indium gallium aluminum arsenide In₂Ga₃Al₂As₇ (space group R3m) by PET-MAD-S 1.6 (machine-learned potential) → bulk modulus 62 GPa
MgGeP₂O₈ (space group C2/m), +2% uniaxial strain along [001] by r2SCAN meta-GGA → longest distance from Mg to its first shell of neighbours 2.259 Å, mean transverse strain -0.181 %
CrB (space group Cmcm), +2.25% shear strain between [001] and [010] by AM05 → calculated band gap 0.0 eV; vs measured: unstrained CrB (orthorhombic, Bf type, Cmcm): band gap 0 eV (metallic, no gap)
hafnium titanium nitride Hf₂TiN₂ (space group R3̄m) by PET-MAD-S 1.6 (machine-learned potential) → volume 13 Å³ per atom
LuAsO4 (space group I41/a) by MS2 (remark: doubtful: it includes the strain energy of another functional's geometry) → formation energy -2.4 eV per atom
SnPbSi₂O₈ (space group Cmm2) by HSE06 hybrid DFT → lowest optical phonon at the zone centre (negative if imaginary) 113.1 cm⁻¹
NbWS2Te2 (space group P3m1) by rev-vdW-DF2 → formation energy -0.6 eV per atom
potassium tantalum sulfide K₃TaS₄ (space group I4̄3m) by r2SCAN meta-GGA → formation energy -1.5 eV per atom
W₃VCN (space group Imm2), -3% biaxial strain in the (010) plane by r2SCAN-L → density of states within about 0.2 eV of the Fermi level 0.387 states/eV per atom
1T-PdSe2 (space group P-3m1), +1% uniaxial strain along [0001] by SCAN → calculated band gap 0.0 eV; vs measured: unstrained PdSe2 (distorted pyrite-type orthorhombic, Pbca): band gap 0.4 eV
TeO₂ (space group Fdd2) by vdW-DF-cx → volume 15 Å³ per atom; vs measured: TeO2 (P41212): volume 14.70 Å³/atom (diffraction)
Bi3SbTe4S2 (space group Pm) by rVV10 → bulk modulus 34 GPa
Ta3NbMo2 (space group P4/mmm) by DFT (PBEsol) → bulk modulus 224 GPa
Fe2Co (space group C2/m) by HSE06 hybrid DFT → density of states within about 0.4 eV of the Fermi level 0.267 states/eV per atom, spin polarisation near the Fermi level -12.91 %, largest spin moment on one atom 3.201 μB
L12 TaRh3 (space group Pm-3m), -2.4% uniaxial strain along [001] by DFT-LDA → density of states within about 0.2 eV of the Fermi level 0.513 states/eV per atom, mean Fermi velocity 5.501 10⁵ m/s, energy relative to the unstrained cell 9.359 meV/atom, uniaxial stress, positive in tension -8.704 GPa
MgPbSeS (space group P1) by DFT-LDA → electron effective mass 0.32 electron masses